At the HSE06 level, VFe3 in Pm-3m, cubic (-0.5% uniaxial strain parallel to [111]) (remark: doubtful) shows a density of states within about 0.2 eV of the Fermi level of 0.281 states/eV per atom, a spin polarisation near the Fermi level of -23.24 % and a largest spin moment on one atom of 2.691 μB.

At the HSE06 level, SrCa2LaNi in P4/mmm, tetragonal shows a density of states within about 0.2 eV of the Fermi level of 0.548 states/eV per atom, a shear modulus (Hill average) of 16.21 GPa, a Young's modulus (Hill average) of 40.46 GPa, an elastic constant C11 of 44.32 GPa, an elastic constant C12 of 11.85 GPa and an elastic constant C13 of 18.40 GPa.

At the r²SCAN level, PdAg3 in I4/mmm, tetragonal shows a phonon-limited resistivity at 300 K of 1.7 μΩ cm.

In experiments on unstrained SnS2 (P-3m1), the highest zone-centre phonon is 339 cm⁻¹ (single crystal, room-temperature far-infrared reflectivity). According to HSE06+D3(BJ), SnS2 in R-3m (-0.8% biaxial strain in the (0001) plane) (remark: without LO-TO splitting) has a highest zone-center phonon of 383 cm⁻¹.

According to PBEsol, Al2BP3 in I-4m2, tetragonal has a formation energy of -0.31 eV per atom.

According to r²SCAN, Ag2CdGeSeS3 in Cm, monoclinic has a formation energy of -0.43 eV per atom.

At the r²SCAN+rVV10 level, Tl2Pb2S3 in C2/m, monoclinic (+1% biaxial strain parallel to (001)) shows a longest distance from Tl to its first shell of neighbours of 3.268 Å and a strain normal to the (001) plane of -0.858 %.

According to HSE06+BSE, K2H2Se in C2/c, monoclinic has a binding energy of the lowest direct exciton of 1.046 eV, an energy of the lowest bright exciton of 3.396 eV and a refractive index at 589 nm with excitons of 2.205.

According to N12-SX, Cs2Li3I5 in C2/m has a calculated smallest direct gap of 4.963 eV.

According to MACE-MPA-0 (machine-learned potential), CsKMnF2Cl4 in I-4m2, tetragonal has a highest zone-centre vibration of the computed cell of 601.8 cm⁻¹.

When unstrained V2O3 (R-3c) is measured, the volume is 9.91 Å³/atom (diffraction). According to PBEsol, corundum V2O3 in R-3c, rhombohedral (+1% biaxial strain parallel to (11-20)) has a volume of 9.5 Å³ per atom.

At the HSE06 level, TaVCN in P63mc, hexagonal (remark: without LO-TO splitting) shows a highest zone-center phonon of 738 cm⁻¹.

At the PBEsol+SOC level, TiTaZn2 in P4/mmm, tetragonal shows a calculated band gap of 0.00 eV.

According to HSE06, In2Al2NP3 in P3m1, trigonal (remark: without LO-TO splitting) has a highest zone-center phonon of 541 cm⁻¹.

At the PET-MAD-S 1.6 (machine-learned potential) level, CaZrP in P4/nmm, tetragonal shows a bulk modulus of 78 GPa.

According to PBEsol, Ba5SSe4 in Immm (+0.8% uniaxial strain along [010]) has a lowest optical phonon at the zone centre (negative if imaginary) of 49.09 cm⁻¹, a mean electronic relative permittivity of 5.379 and a long-wavelength refractive index (mean over directions) of 2.319.

According to r²SCANh, RbNa2CuO2 in I4mm, tetragonal (keeping the KNa2CuO2 lattice) has a calculated band gap of 3.02 eV.

At the SevenNet-0 (machine-learned potential) level, LiMn2IO6 in R3, rhombohedral (remark: without LO-TO splitting) shows a highest zone-center phonon of 606 cm⁻¹.

At the r²SCAN level, Mg2Zn3S4Te in R3m (+1.5% biaxial strain in the (0001) plane) shows a lowest optical phonon at the zone centre (negative if imaginary) of 32.12 cm⁻¹.

According to MACE-MPA-0 (machine-learned potential), Ba3CaSi8 in R32, rhombohedral has a shear modulus (Hill average) of 21.10 GPa, a Young's modulus (Hill average) of 56.65 GPa, a highest zone-centre vibration of the computed cell of 336.1 cm⁻¹, an energy of mixing from BaSi2 and CaSi2 in the P4332 structure of 3.164 meV/atom, a Poisson's ratio (Hill average) of 0.343 and a longitudinal speed of sound in a polycrystal of 4.794 km/s.

At the r²SCAN level, MnIrPtAu in Pmmm, orthorhombic shows a formation energy of -0.17 eV per atom.

According to r²SCAN, SnMo2CGe2 in I-4m2 (remark: without LO-TO splitting) has a highest zone-center phonon of 628 cm⁻¹.

At the r²SCAN level, Al5As2P3 in R3m, rhombohedral (+1.5% biaxial strain parallel to (0001)) shows a calculated smallest direct gap of 2.531 eV.

At the PBEsol level, Sc2TeSe in R3m shows a formation energy of -1.48 eV per atom.